DFT results

Q: What does DFT (r2SCAN) give for an Al substitutional on In in TiAl3-type Pd3In (space group #139) (1 out of 8)?
A: The lattice constant a is 4.112 Å, the unit-cell edge length c is 7.481 Å, the doped-site bond distance d_avg, averaged over the 12 nearest neighbours is 2.772 Å and the volume change per atom is -1.077 %.

Task: estimate the DFT (r2SCAN) result for Hf substituting for Mo (site 2 of 2) in beta′-MoO3 (space group P21/c) (1 in 8).
Answer: lattice constant a 7.425 Å, lattice parameter b 7.738 Å, unit-cell edge length c 10.77 Å, doped-site bond distance d_avg, averaged over the 4 nearest neighbours 2.034 Å and volume change per atom 4.661 %

Task: estimate the DFT (r2SCAN) result for a Sr substitutional on Lu in Lu3TlC (space group #221) (1 out of 24).
Answer: lattice constant a 4.775 Å, doped-site bond distance d_avg, averaged over the 2 nearest neighbours 2.543 Å and volume change per atom 1.583 %

Q: What does DFT (PBEsol) give for Rb7Au5O2 (space group #71) (remark: doubtful: a label or description may not fit the structure that was computed)?
A: The lattice constant a is 5.283 Å, the lattice parameter b is 9.862 Å and the unit-cell edge length c is 16.59 Å.
When it is measured, a = 5.671, b = 9.301, c = 16.594 Å (diffraction, on the paper's own axes).

Task: estimate the DFT (r2SCAN) result for a Zr substitutional on Zn in zinc-blende ZnSe (space group #216) (1 out of 16).
Answer: lattice constant a 5.708 Å, doped-site bond distance d_avg, averaged over the 4 nearest neighbours 2.649 Å and volume change per atom 2.258 %

Q: What does DFT (r2SCAN) give for V5Pt4Ni (space group #123)?
A: The lattice constant a is 2.668 Å, the unit-cell edge length c is 19.08 Å, the density is 13.38 g cm⁻³, the mean NN distance is 2.635 Å and the smallest interatomic separation is 2.561 Å.

Task: estimate the DFT (r2SCAN) result for an In substitutional on Pd (6-fold site) in Pd7ZnAs2Te2 (space group #12) (1 out of 28).
Answer: lattice constant a 5.609 Å, lattice parameter b 5.612 Å, unit-cell edge length c 14.81 Å, doped-site bond distance d_avg, averaged over the 6 nearest neighbours 2.884 Å and volume change per atom 1.393 %

Q: What does r2SCAN+D3(BJ) give for a Nb substitutional on Sn (site 1 of 2) in HfSn2PtSe8 (space group #156) (1 out of 6)?
A: The lattice constant a is 3.775 Å, the unit-cell edge length c is 23.91 Å, the doped-site bond distance d_avg, averaged over the 6 nearest neighbours is 2.607 Å and the volume change per atom is -0.668 %.

Task: estimate the DFT (r2SCAN) result for a Ta substitutional on Zr (14-fold site) in Zr6CoGa2 (space group #189) (8.33% Ta-doped).
Answer: lattice constant a 7.766 Å, unit-cell edge length c 3.363 Å, doped-site bond distance d_avg, averaged over the 2 nearest neighbours 2.472 Å and volume change per atom -1.456 %

Q: What does DFT (r2SCAN) give for Ti2Pt9Ge (space group #123)?
A: The lattice constant a is 3.919 Å and the unit-cell edge length c is 11.82 Å.

Task: estimate the DFT (r2SCAN) result for In3Al3N4As2 (space group #8).
Answer: lattice constant a 13.32 Å, lattice parameter b 3.588 Å and unit-cell edge length c 8.612 Å

Task: estimate the DFT (r2SCAN) result for As substituting for Te (next to 3 Hf) in a sheet of Hf3SnSe6Te2 (1 in 6).
Answer: lattice constant a 3.810 Å, lattice parameter b 13.40 Å, thickness d from the bottommost to the topmost atom 3.535 Å, doped-site bond distance d_avg, averaged over the 3 nearest neighbours 2.620 Å and per-atom area change ΔA/A_0 -0.966 %